Compound	Symmetry	System	expt.	Theory	Remark	Result
Hf3ZrO8	P-4m2	neutral Zr antisite on the Hf site (Zr_Hf) (site 2 of 2), 48-atom host supercell, chemical potentials taken from the elemental phases	-	MACE-MPA-0 (machine-learned potential)	-	E_form 0.59 eV
SnGeO4	P2_1/c	-	-	rigid-ion Morse (force field)	-	mean atomic volume 10.0 Å3/atom
L10 NiCu	P4/mmm	-	-	LDA	-	Fermi velocity averaged over the Fermi surface 2.794 10⁵ m/s
SnCuO2	P4mm	two-dimensional structure, layer count 2	-	PBE+D3(BJ)	-	cleavage energy 0.39 J m-2
Ag3In4Sb	Pm	-	-	PBEsol	-	K0 50 GPa
GeSi4C	P3m1	neutral F interstitial defect (F_i), 24-atom host supercell	-	PBEsol	-	maximum atomic displacement in the host lattice 1.014 Å
Sn5SiGe6	P31m	-	-	PET-MAD-S 1.6 (machine-learned potential)	-	mean atomic volume 27.5 Å3/atom
Hf2CN	R-3m	P atom occupying a C lattice site (P_C), substituted fraction x = 1/7	-	PBEsol	-	unit-cell parameter a 3.254 Å; lattice constant c 15.90 Å; ⟨d⟩ from the doped site to its 6 NNs 2.434 Å; atomic volume change ΔΩ/Ω0 3.071 %
InAlN2	R3m	(11-20)-oriented surface, 8.3 Å thick layer	Al0.5In0.5N (alloy, wurtzite, P63mc): optical gap = 2.56 eV (film, sputtered on sapphire, degenerate n-type 10^20-10^21 cm-3, Burstein-Moss shifted)	HSE06@PBE	-	calculated direct band gap 1.800 eV
Sr3La4	Cm	-	-	WC	-	mean atomic volume 40.0 Å3/atom
In4GaAs5	Imm2	(100)-oriented surface, 6.5 Å thick layer	-	SevenNet-0 (machine-learned potential)	-	surface energy σ 0.42 J m-2
Mg3Al2O6	R3m	neutral Mg vacancy (site 2 of 3), 44-atom cell	-	PBEsol	-	net μ_spin per cell 2 μ_B; largest local magnetic moment (spin contribution) 0.456 μ_B
KLaPdO3	C2/m	(100)-oriented surface, 19.6 Å thick layer	-	PBE	-	EA 2.60 eV
Ni20B6Sn3	Fm-3m	neutral missing Ni atom (V_Ni) (3-fold site), 29-atom host supercell	-	r2SCAN	doubtful	net μ_spin per cell 0.001 μ_B
MgZrO3	R-3	-	-	PBE	doubtful	E_form -3.12 eV per atom
HfTiO4	P2/c	-	-	SevenNet-l3i5 (machine-learned potential)	-	mean atomic volume 13.0 Å3/atom
Cd3STe2	P31m	-	-	r2SCAN	-	mass per unit volume 5.450 g/cm^3; average nearest-neighbour interatomic distance 2.668 Å; unit-cell parameter a 7.744 Å; lattice constant c 7.328 Å; mean interatomic distance between sulfur and its 4 nearest neighbouring atoms 2.592 Å
ThCr2Si2-type BaRu2As2	I4/mmm	neutral Ba vacancy, 25-atom cell	-	PBE	-	mean outward relaxation of the nearest neighbours around the defect -0.019 Å; maximum atomic displacement in the host lattice 0.143 Å
η-AuSn4	Ccce	(001)-oriented surface, 13.0 Å thick layer	-	RPBE	doubtful: it includes the strain energy of another functional's geometry	surface energy σ 0.32 J m-2
ScInN2	Cmmm	(010) surface, 11.5 Å film	-	PBE	-	ionisation energy 3.83 eV
Zr4AlPb	P-6m2	-	-	SevenNet-0 (machine-learned potential)	-	K0 92 GPa
wurtzite AlP	P6_3mc	(10-10)-oriented surface, 16.7 Å thick layer	-	r2SCAN	-	EA 3.75 eV
MnP-type MoAs	-	(100)-oriented surface, 9.1 Å thick layer	-	PBE	-	average nearest-neighbour interatomic distance 2.548 Å; geometric slab thickness excluding atomic radii 8.161 Å; shortest interatomic distance 2.509 Å
NaLuO2	I4_1/amd	-	-	HSE06@PBE	-	calculated widest gap in the density of states around EF 5.881 eV; calculated energy gap between occupied and unoccupied states 5.881 eV
Ge3Sn	P-3m1	Mn atom occupying a Sn lattice site (Mn_Sn), substituted fraction x = 1/8	-	PBEsol	-	unit-cell parameter a 4.112 Å; lattice constant c 13.77 Å; ⟨d⟩ from the doped site to its 4 NNs 2.453 Å; atomic volume change ΔΩ/Ω0 -1.998 %
LuGaO3	C2/m	(001)-oriented surface, 6.0 Å thick layer	-	HSE06	-	calculated band gap 3.57 eV
GeSi5	C2/m	-	-	PBE	-	E_form 0.01 eV per atom
rutile-type ZrO2	P4_2/mnm	(001)-oriented surface, 9.7 Å thick layer	ZrO2 (monoclinic, P21/c): mean surface energy = 3.4 J/m² (surface enthalpy, anhydrous surface, averaged over facets, calorimetry on nanoparticles)	SevenNet-l3i5 (machine-learned potential)	-	surface energy σ 1.46 J m-2
HfZrGe2S2	P4mm	neutral S antisite on the Ge site (S_Ge), 24-atom host supercell, chemical potentials taken from the elemental phases	-	TPSS	doubtful: it includes the strain energy of another functional's geometry	E_form 0.31 eV
InGa3Se2S2	P3m1	As atom occupying a Se lattice site (As_Se) (site 2 of 2), substituted fraction x = 1/8	-	PBE+D3(BJ)	-	calculated widest gap in the density of states around EF 0.249 eV; calculated energy gap between occupied and unoccupied states 0.000 eV
Sn3CSi12	P3m1	-	-	PBEsol	-	mass per unit volume 3.544 g/cm^3; average nearest-neighbour interatomic distance 2.254 Å; unit-cell parameter a 7.760 Å; lattice constant c 6.337 Å; mean interatomic distance between tin and its 4 nearest neighbouring atoms 2.555 Å; mean interatomic distance between carbon and its 4 nearest neighbouring atoms 1.973 Å
SnO2	P3121	(0001) surface, 10.4 Å film	bulk SnO2 (P42/mnm): band gap = 3.6 eV (300 K, optical)	RPBE	-	calculated band gap 1.86 eV